DFT results

| crystal | symmetry | system | method | remark | result | measured |
|---|---|---|---|---|---|---|
| HfSnS4 | Pc | - | PBEsol | - | E_form -0.93 eV/atom | - |
| hcp Zn | P6_3/mmc | (0001) facet, 7.4 Å thick | PBE+D3(BJ) | - | surface energy 0.74 J/m^2 | surface energy 0.575 J/m² (hcp, single crystal, (0001) face, cleavage) |
| W2Se3Te | C2/m | - | LDA | doubtful | electron band mass 0.47 m_e | - |
| MgGeN2 | P3m1 | (11-20) facet, 8.0 Å thick | PBE | - | valence band maximum below the vacuum level 4.99 eV | - |
| ordered Si1.5Ge0.5C | Cc | (010) facet, 10.1 Å thick | PBEsol | - | E_vac − EF 4.83 eV | - |
| Ti3Al | P63/mmc | neutral Ti vacancy, 24-atom cell, Al-rich | PET-OMat-S (machine-learned potential) | - | E_f 1.63 eV | - |
| Cd2ZnS3 | C2 | (100) facet, 6.0 Å thick | r2SCAN | - | electron affinity 3.87 eV | - |
| WMoO6 | Pmn21 | sheet, 2 layers | rev-vdW-DF2 | - | cleavage energy 0.30 J/m^2 | - |
| Ga2AsN | Cm | (010) facet, 10.7 Å thick | PBEsol | - | electron affinity 4.01 eV | - |
| Zr2NbC2N | P-3m1 | (10-10) facet, 11.2 Å thick | PBEsol | - | average DOS within approximately ±0.2 eV of the Fermi level 0.374 states/eV per atom | - |
| Hf2ZrS6 | - | two-dimensional (2D) nanosheet | PBE | - | valence band maximum below the vacuum level 6.43 eV | - |
| Al2Cu | P-3m1 | (10-10) facet, 14.7 Å thick | PET-OMat-S (machine-learned potential) | - | surface energy 1.03 J/m^2 | - |
| ordered In0.5Ga1.5O3 | Cm | neutral V(O) defect (site 2 of 6), 30-atom supercell, referenced to the pure elements | MACE-MPA-0 (machine-learned potential) | - | E_f 4.55 eV | - |
| MgAgSb | I-4m2 | under +1.2% of biaxial strain in the (001) plane | PBE+D3(BJ) | - | average DOS within approximately ±0.4 eV of the Fermi level 0.165 states/eV per atom | - |
| FeTi2P2Cl2 | Cm | - | r2SCAN | doubtful | calculated VBM–CBM gap 0.00 eV | - |
| galena (PbS) | Fm-3m | - | CHGNet 0.3.0 (machine-learned potential) | - | cell volume per atom 27.2 Å³/atom | volume 25.91 Å³/atom (150 K, diffraction) |
| AuScO2 | R-3m | Sn(Sc) defect, substitution level 1/7 | PBEsol | - | cell length a 3.249 Å; lattice parameter c 18.23 Å; avg. dopant–NN distance (6 neighbors) 2.203 Å; ΔV_atom/V_atom 2.213 % | - |
| ordered Zr0.5Ti0.5O2 | I-4m2 | (100) facet, 3.9 Å thick | PBE | - | calculated VBM–CBM gap 3.51 eV | bulk Zr0.5Ti0.5O2 (alloy, Pbcn): band gap 3.65 eV (diffuse reflectance at room temperature) |
| SrCaTi2O6 | I-42m | (100) facet, 10.8 Å thick | PBE | - | valence band maximum below the vacuum level 6.25 eV | - |
| Zr10CuAuSn6 | P-31m | - | PBE | - | average DOS within approximately ±0.4 eV of the Fermi level 0.783 states/eV per atom; maximum zone-centre phonon frequency ω_max of the modelled cell 235.1 cm-1; mixing enthalpy with respect to P63/mcm Zr5CuSn3 and P63/mcm Zr5AuSn3 -0.570 meV per atom | - |
| ordered CdSe0.5Te0.5 | R3m | neutral V(Te) defect (site 2 of 2), 32-site supercell | PBE | - | calculated largest gap near EF 0.293 eV | - |
| AlAg3 | Pm-3m | - | PBE | - | average DOS within approximately ±0.4 eV of the Fermi level 0.302 states/eV per atom; arithmetic mean of the Voigt and Reuss shear moduli 28.10 GPa; Hill Young's modulus EH 76.85 GPa; νH 0.368; polycrystalline longitudinal sound velocity 3.975 km s⁻¹; vt (polycrystal) 1.818 km s⁻¹ | - |
| KNaSe | F-43m | As(Se) defect, substitution level 1/8 | r2SCAN | doubtful | maximum atom-resolved spin moment 0.560 μB | - |
| Al4BAs5 | Cm | - | r2SCAN | - | cell length a 6.757 Å; unit-cell parameter b 3.902 Å; lattice parameter c 16.19 Å | - |